First-principles data

r2SCAN+rVV10 run on Ti2V3P5 (Cmcm) finished: maximum local magnetic moment = 1.36 μB, magnetic polarization J = 0.00 T, magnitude of the spin polarisation of the Fermi-level density of states = 0.00 %
r²SCAN run on Fe4Be23B4 (R-3m) finished: formation energy per atom = -0.1 eV atom⁻¹
r²SCAN run on Fe3Co4B3(0001) (P63mc) finished: surface energy = 2.5 J/m2
r²SCAN run on W3Mo3Co4Be2C2 (F-43m) finished: formation energy per atom = -0.1 eV atom⁻¹
r²SCAN run on Nb5MoSb2 (I4/mcm) finished: formation energy per atom = -0.1 eV atom⁻¹
r2SCAN+rVV10 run on Sr2HfS4 (Pbam) finished: magnetic moment = 0.0 Bohr magnetons per atom
r2SCAN+U run on Ac4NiMn3O12 (P4/mnc) finished: formation energy per atom = -2.9 eV atom⁻¹
r2SCAN+U run on Ti2NbO5 (Pca21) (remark: the magnetic order is undecided) finished: magnetic moment = 0.0 Bohr magnetons per atom
r²SCAN run on Fe3Si5 (P-4n2) finished: formation energy per atom = -0.1 eV atom⁻¹
r²SCAN run on Ti2Mn3Ge (P63/mmc) finished: calculated band gap = 0.0 eV
r2SCAN+U run on FeZrO4 (P1) finished: theoretical density = 4.86 g/cm3, signed distance to the hull of all other phases (positive above) = 73 meV/atom
r²SCAN run on antifluorite lithium selenide finished: mean atomic volume = 18 Å³/atom [measured: volume = 18.05 Å³/atom (diffraction)]
r²SCAN run on TiCu3Si3 (Cmcm) finished: mean atomic volume = 13 Å³/atom
r²SCAN run on SrCoSb2S5 (P21/c) finished: mean atomic volume = 24 Å³/atom
HSE run on 3R-indium monoselenide finished: calculated band gap = 1.1 eV [measured: band gap = 1.25 eV (γ, single crystal, 298 K, PL peak energy, exfoliated multilayer flake about 20 nm thick, photoluminescence)]
HSE run on Mn2F3 (F-43m) finished: mean atomic volume = 21 Å³/atom
AFQMC on cohesion (against r2SCAN) run on Na2ZnBe2O4 (Cm) finished: AFQMC correction to the cohesive energy = -0.06 eV atom⁻¹
r²SCAN run on ordered ScTe0.5Se0.5 (R3m) finished: B0 = 78 GPa
r²SCAN run on Ta3Te(001) (C2/m) finished: surface energy = 0.0 J/m2
r²SCAN run on ScVN2 (P63/mmc) finished: theoretical density = 5.31 g/cm3, signed distance to the hull of all other phases (positive above) = 70 meV/atom, atomization energy per atom = 6.27 eV atom⁻¹
r²SCAN run on Fe2Ga3Al5 (Pmmn) finished: formation energy per atom = -0.1 eV atom⁻¹
r2SCAN+rVV10 run on CoScSe (Pnma) finished: formation energy per atom = -0.8 eV atom⁻¹
LAK run on Zn3Si7P6 (P-42m) finished: formation energy per atom = -0.3 eV atom⁻¹
r2SCAN+rVV10 run on YSbSe4 (P-3m1) finished: magnetic moment = 0.0 Bohr magnetons per atom